First-principles data

compound & symmetry & case & lab value & method & remark & work function [eV] \\
\hline
WGeSi & - & (110)-oriented film, ~14 Å thick, outermost Ge replaced by Pt & - & PBE & - & 5.0 \\
Ga$_2$Cu & - & (110)-oriented film, ~10 Å thick, outermost Ga replaced by Pt & - & PBEsol & - & 5.1 \\
(111) γ′-TaCo$_3$ surface & - & 4.1 Å slab & - & PBEsol & - & 4.9 \\
(010) monoclinic TaNbAsP surface & No. 7 & 14.5 Å slab & - & PBE & - & 4.2 \\
(001) tetragonal Ta$_4$N$_5$ surface & No. 87 & 4.3 Å slab & - & r2SCAN & - & 2.9 \\
AuBi$_2$ & - & (111)-oriented film, ~8 Å thick, outermost Bi replaced by Sn & - & PBEsol & - & 4.1 \\
(100) orthorhombic Nb$_2$WRuN$_3$ surface & No. 44 & 6.3 Å slab & - & PBEsol & - & 3.8 \\
(010) monoclinic Nb$_4$CN surface & No. 11 & 7.8 Å slab & - & r2SCAN & - & 3.4 \\
(110) rock-salt ZrC surface & - & 6.6 Å slab & ZrC (Fm-3m): work function = 3.8 eV & r2SCAN & - & 3.0 \\
tetragonal CuSnO$_2$ & No. 99 & nanosheet, number of layers: 3 & - & PBE+D3 & doubtful & 4.8 \\
(110) orthorhombic AlRhCo$_2$ surface & No. 47 & 4.2 Å slab & - & PBEsol & - & 4.9 \\
HfNbO4 & Pmmn & (010) surface plane, 5.4 Å thick & - & r2SCAN & - & 3.1 \\
Ga$_4$Te$_2$SeS & - & germanium substitutional on gallium (next to 1 Ga, 1 S and 2 Te) in a sheet, 6.25% Ge-doped & - & PBE & - & 4.0 \\
(110) tetragonal NbP surface & No. 109 & 7.0 Å slab & - & PBEsol & - & 4.0 \\
3R-TaSe$_2$ & No. 160 & nanosheet, number of layers: 2 & TaSe2 (P63/mmc): work function = 5.5 eV (film, 4 layers, in-situ ultraviolet photoemission) & PBEsol & - & 5.5 \\
2H-TaS$_2$ & No. 194 & nanosheet, number of layers: 4 & TaS2 (P63/mmc): work function = 5.6 eV & PBE+D3(BJ) & - & 6.0 \\
(100) orthorhombic TiNiSi$_2$ surface & No. 31 & 3.8 Å slab & - & r2SCAN & - & 4.6 \\
(110) orthorhombic TiVGe$_2$Si$_2$ surface & No. 22 & 8.2 Å slab & - & LDA & - & 4.3 \\
(110) tetragonal MoCrB$_2$ surface & No. 109 & 6.4 Å slab & - & PBE & doubtful & 4.8 \\
Co4Pd3 & - & (100) film, about 10 Å thick ({211} on the underlying cubic axes), with Pt for the outermost Pd & - & r2SCAN+rVV10 & - & 5.2 \\
(001) tetragonal FeCo$_2$ surface & No. 139 & 21.3 Å slab & - & PBEsol & - & 4.7 \\
RuNiGe2 & P21 & (100) surface, 14.3 Å film & - & PBE & - & 4.4 \\
Ni2MnGa & - & (100) film, about 8 Å thick ({110} on the underlying tetragonal axes), with W for the outermost Mn & - & r2SCAN & - & 4.8 \\
(111) cubic ThTl$_3$ surface & No. 221 & 5.5 Å slab & - & PBEsol & - & 3.6 \\